{"formula": "AgC₄N₃", "sg": "Cm, no. 8", "case": "C-site Se (site 3 of 3), site fraction 1/16", "xc": "HSE06+D3(BJ)", "calculated maximum gap around the Fermi energy [eV]": 1.835, "calculated ε(lowest unoccupied) − ε(highest occupied) [eV]": 1.817}
{"formula": "Sr2PtH4", "sg": "I4/mmm", "xc": "WC", "calculated maximum gap around the Fermi energy [eV]": 1.014, "calculated ε(lowest unoccupied) − ε(highest occupied) [eV]": 1.014}
{"formula": "tantalum chromium oxide (Ta₂Cr₂O₁₁)", "sg": "R3̄m, no. 166", "xc": "DSH", "calculated maximum gap around the Fermi energy [eV]": 4.188, "calculated ε(lowest unoccupied) − ε(highest occupied) [eV]": 4.188}
{"formula": "actinium manganese nickel oxide (Ac₂MnNiO₆)", "sg": "C2/m, no. 12", "case": "Mn-site Zn, site fraction 1/4", "xc": "HSE06", "remark": "doubtful", "calculated maximum gap around the Fermi energy [eV]": 0.680}
{"formula": "Ca₅H₅BrCl₉", "sg": "P1, no. 1", "case": "distant pair", "xc": "r2SCAN", "calculated maximum gap around the Fermi energy [eV]": 6.142, "calculated ε(lowest unoccupied) − ε(highest occupied) [eV]": 6.142}
{"formula": "low cristobalite (SiO₂)", "case": "Si-site Fe, doped with 25% iron", "xc": "DSH", "remark": "doubtful", "calculated maximum gap around the Fermi energy [eV]": 5.064, "lab value": "undoped SiO2 (phase not stated): band gap = 9.0 eV (300 K)"}
{"formula": "ordered In₀.₈Al₀.₂As₀.₂Sb₀.₈", "sg": "Imm2, no. 44", "xc": "r2SCAN", "calculated maximum gap around the Fermi energy [eV]": 0.249, "calculated ε(lowest unoccupied) − ε(highest occupied) [eV]": 0.249}
{"formula": "TiSi₂C₃", "sg": "Cm, no. 8", "xc": "HSEsol", "calculated maximum gap around the Fermi energy [eV]": 2.349, "calculated ε(lowest unoccupied) − ε(highest occupied) [eV]": 2.349}
{"formula": "Sr2B2S5", "sg": "P1", "case": "neutral B-on-S antisite (site 3 of 5), 36-atom cell", "xc": "r2SCAN+D3(BJ)", "calculated maximum gap around the Fermi energy [eV]": 1.058, "calculated ε(lowest unoccupied) − ε(highest occupied) [eV]": 1.058}
{"formula": "Sb₆S₄Se₂Te₃", "case": "neutral antisite Sb on the S sublattice (site 3 of 4) in a sheet, supercell of 30 atoms", "xc": "HSE06", "calculated maximum gap around the Fermi energy [eV]": 0.836, "calculated ε(lowest unoccupied) − ε(highest occupied) [eV]": 0.000}
{"formula": "yttrium indium oxide (YInO₃)", "sg": "P6₃cm, no. 185", "xc": "PBE0", "calculated maximum gap around the Fermi energy [eV]": 4.327, "calculated ε(lowest unoccupied) − ε(highest occupied) [eV]": 4.327, "lab value": "band gap = 3.8 eV (powder, diffuse reflectance edge)"}
{"formula": "β-MoZnO₄", "xc": "HISS", "calculated maximum gap around the Fermi energy [eV]": 4.504, "calculated ε(lowest unoccupied) − ε(highest occupied) [eV]": 4.504, "lab value": "band gap = 3.17 eV (powder, diffuse reflectance)"}
{"formula": "TaO₂F", "sg": "Imma, no. 74", "case": "Ta-site Ti, site fraction 1/8", "xc": "r2SCAN", "calculated maximum gap around the Fermi energy [eV]": 2.701, "calculated ε(lowest unoccupied) − ε(highest occupied) [eV]": 0.000, "lab value": "undoped TaO2F (Pm-3m): optical gap = 4.1 eV (powder, diffuse reflectance)"}
{"formula": "ordered Sn₀.₂₅Ge₀.₅Si₀.₂₅O₂", "sg": "P2/m, no. 10", "case": "Ge-site In, site fraction 1/8", "xc": "r2SCAN", "calculated maximum gap around the Fermi energy [eV]": 2.630, "calculated ε(lowest unoccupied) − ε(highest occupied) [eV]": 0.000}
{"formula": "monoclinic NbYO₄", "xc": "HSE06", "calculated maximum gap around the Fermi energy [eV]": 5.225, "calculated ε(lowest unoccupied) − ε(highest occupied) [eV]": 5.225, "lab value": "optical gap = 4.3 eV (luminescence excitation spectrum)"}
{"formula": "NbRb₂SeCl₅", "sg": "I4mm, no. 107", "case": "neutral Nb-site vacancy, supercell of 36 atoms", "xc": "HSE06", "calculated maximum gap around the Fermi energy [eV]": 1.893, "calculated ε(lowest unoccupied) − ε(highest occupied) [eV]": 1.893, "net μ_spin per cell [μB]": 1, "maximum local spin moment [μB]": 0.390}